Calculated properties

* Ta9S in P4/nmm: r2SCAN meta-GGA formation energy -0.2 eV per atom
* Ga1 Ge1 Na1 Se4 in I-4, tetragonal: r²SCAN+rVV10 net magnetic moment 0.0 μB per atom
* LiCuZnSiS4 in Pc: r2SCAN meta-GGA shear modulus 30 GPa, Young's modulus 78 GPa
* ordered GeSe0.5S0.5 in R3m, rhombohedral: HSE06 hybrid DFT calculated least direct gap 0.89 eV, calculated band gap with spin-orbit coupling 0.46 eV [measured: GeSe0.5S0.5 (alloy, Pnma): smallest direct gap 1.38 eV (polarised absorption and photoreflectance), band gap 1.38 eV (polarised absorption and photoreflectance)]
* Ge6 Rh7 Tm4 in Im-3m, cubic: r2SCAN meta-GGA shear modulus 89 GPa, Young's modulus 224 GPa
* Ir1 Ru1 in P-6m2, hexagonal, face: (0 0 1): r2SCAN meta-GGA mean surface energy of the equilibrium shape 2.95 J/m², flatness of the equilibrium shape 1.05, elongation of the equilibrium shape 1, sphericity of the equilibrium shape 0.95, formation energy of a 5 nm particle 0.291 eV per atom, share of the equilibrium shape on {0001} 17 %
* Ca1 Hf2 S6 Sn1 in C2/m, monoclinic: r²SCAN+rVV10 net magnetic moment 0.0 μB per atom
* C9 Hf3 Sb1 Tl1 Zr7 in P3m1, trigonal: r2SCAN meta-GGA mean surface energy of the equilibrium shape 0.37 J/m², share of the equilibrium shape on its main form of face 90 %, flatness of the equilibrium shape 17.09, elongation of the equilibrium shape 1
* Mg2HgAl2Se6 in C2: r2SCAN meta-GGA formation energy -1.0 eV per atom
* Ac3 Cd1 Na1 O6 in R-3c, rhombohedral: r2SCAN meta-GGA formation energy -2.9 eV per atom
* Bi1 Nb2 S4 in C2, monoclinic: r²SCAN+rVV10 volume 22 Å³ per atom
* C19 W18 in P-6, hexagonal: r2SCAN meta-GGA shear modulus 250 GPa, Young's modulus 607 GPa
* O5 Ti1 W1 in C2/m, monoclinic: r²SCAN+rVV10 density 6.25 g/cm³, energy above competing phases 67 meV/atom, cohesive energy 6.65 eV/atom
* Al2 Bi1 La1 O6(3 1 0) slab in Cmc21, orthorhombic: r2SCAN meta-GGA surface energy 1.3 J/m²
* C3 Y2 in I-43d, cubic: r²SCAN+rVV10 formation energy -0.4 eV per atom
* Ag8MgAl7O16 in C2/m, (24-1) surface: BEEF-vdW, on RPBE's structures adsorption energy of O by BEEF-vdW 3.11 eV, adsorption energy of OOH by BEEF-vdW 4.04 eV, adsorption energy of O less that of OOH by BEEF-vdW -0.93 eV
* Cu3 Ga1 Ni3 O28 P8 Tl1 in P1, triclinic: r²SCAN+U formation energy -2.0 eV per atom
* Ba1 Ca1 Cu1 Ga1 O3 S1 in P4/nmm, tetragonal: HSE06+D3 volume 14 Å³ per atom
* Ca2 Co1 Ni3 Si4 in P-4m2, tetragonal: r2SCAN meta-GGA calculated band gap 0.0 eV
* Si2 Y3 in P63mc, hexagonal: r2SCAN meta-GGA volume 25 Å³ per atom
* Ba2 Cl7 Sc1 in P21, monoclinic: r2SCAN meta-GGA volume 29 Å³ per atom
* Na2 O3 Si1 in Cmc21, orthorhombic: r2SCAN meta-GGA hole self-trapping energy 0.85 eV, depth of the self-trapped hole's level 2.13 eV
* Ba1 Pt1 Sb1 in P-6m2, hexagonal: r2SCAN meta-GGA volume 30 Å³ per atom
* Al1 Bi1 Mg2 Mo6 O24 in Pc, monoclinic: HSE06 hybrid DFT calculated least direct gap 3.06 eV